First-principles data

compound & symmetry & case & method & remark & result & experimental value \\
\hline
monoclinic Cr$_2$CuAgSe$_4$ & Cm, No. 8 & (001)-plane biaxial strain: +1% & GGA-PBE & - & highest spin moment of any atom 2.738 μ_B & - \\
tetragonal CrRb$_3$F$_6$ & I4/mmm, No. 139 & - & GGA-PBEsol & - & highest spin moment of any atom 2.702 μ_B & - \\
monoclinic Mn$_2$PCl & Cm, No. 8 & - & GGA-PBEsol & - & highest spin moment of any atom 3.678 μ_B & - \\
Ca5Mn2Sb6 & Pbam & - & GGA-PBE & - & highest spin moment of any atom 3.740 μ_B & - \\
cubic FeRbCs$_2$O$_3$ & P2$_1$3, No. 198 & - & r²SCAN & - & highest spin moment of any atom 3.830 μ_B & - \\
rhombohedral V$_6$MnPb$_2$O$_{18}$ & R3, No. 146 & - & r²SCAN & - & highest spin moment of any atom 4.400 μ_B & - \\
tetragonal In$_2$Eu$_3$O$_5$F$_2$ & I4/mmm, No. 139 & - & r²SCAN & - & highest spin moment of any atom 6.919 μ_B & - \\
cubic FeTlSiO$_4$ & P2$_1$3, No. 198 & - & PBE+U & - & highest spin moment of any atom 4.270 μ_B & - \\
rhombohedral FeCrO$_3$ & R32, No. 155 & (11-20)-plane biaxial strain: +2.25%, cell clamped out of plane & GGA-PBE & - & highest spin moment of any atom 3.530 μ_B; E(ε) − E(0) 12.78 meV/atom; average in-plane stress (tensile positive) 9.053 GPa & - \\
FeNaRb$_2$F$_6$ elpasolite & - & - & GGA-PBEsol & - & highest spin moment of any atom 4.122 μ_B & - \\
cubic NbCrPbSrO$_6$ & F-43m, No. 216 & - & r²SCAN & - & highest spin moment of any atom 2.729 μ_B & - \\
trigonal CoAgCaF$_6$ & P-31c, No. 163 & - & PBE+U & - & highest spin moment of any atom 3.240 μ_B & - \\
monoclinic Mn$_2$Mo$_2$KO$_{10}$ & C2/m, No. 12 & - & r²SCAN & - & highest spin moment of any atom 3.610 μ_B & - \\
O3-CrKS$_2$ & - & alternating spin-up and spin-down (10-11) planes & r²SCAN & - & highest spin moment of any atom 2.986 μ_B; energy difference ΔE relative to the ferromagnetically initialised solution 43.55 meV per Cr atom & CrKS2 (R-3m): ordered moment 3.04 μB (powder, for Cr, neutron diffraction) \\
Re6Co2PbO18 & R-3m & - & PBE+U & - & highest spin moment of any atom 1.990 μ_B & - \\
monoclinic BiMn$_4$CaO$_7$ & C2, No. 5 & - & PBE+U & - & highest spin moment of any atom 4.480 μ_B & - \\
monoclinic MnBa$_3$Sb$_2$O$_9$ & C2/c, No. 15 & - & r²SCAN & - & highest spin moment of any atom 4.510 μ_B & ordered moment 4.08 μB (for Mn, 2.3 K, powder neutron diffraction) \\
monoclinic Ni$_3$LaBaO$_7$ & Cm, No. 8 & - & r²SCAN & - & highest spin moment of any atom 1.840 μ_B & - \\
trigonal Ge$_2$VSbS$_5$ & P3m1, No. 156 & - & LDA & - & highest spin moment of any atom 2.232 μ_B & - \\
orthorhombic VNa$_2$O$_3$ & Cmc2$_1$, No. 36 & - & r2SCAN0 & - & highest spin moment of any atom 1.006 μ_B & - \\
TiVO4 & Pmn21 & +6.75% shear strain between [001] and [100] & GGA-PBEsol & - & highest spin moment of any atom 0.626 μ_B; E(ε) − E(0) 11.26 meV/atom; τ 3.327 GPa & - \\
tetragonal CrK$_3$F$_7$ & P4/mbm, No. 127 & uniaxial strain ε = +3% along [100] & GGA-PBE & - & highest spin moment of any atom 1.844 μ_B; E(ε) − E(0) -0.963 meV/atom; σ$_{uniaxial}$ (tensile > 0) 0.212 GPa & - \\
orthorhombic AgGdSiO$_4$ & Pnma, No. 62 & - & PBE+U & - & highest spin moment of any atom 6.840 μ_B & - \\
monoclinic CoMnGeSi & P2$_1$, No. 4 & (001)-plane biaxial strain: +2%, cell clamped out of plane & GGA-PBEsol & doubtful & highest spin moment of any atom 1.560 μ_B; E(ε) − E(0) 10.27 meV/atom; average in-plane stress (tensile positive) 7.555 GPa & - \\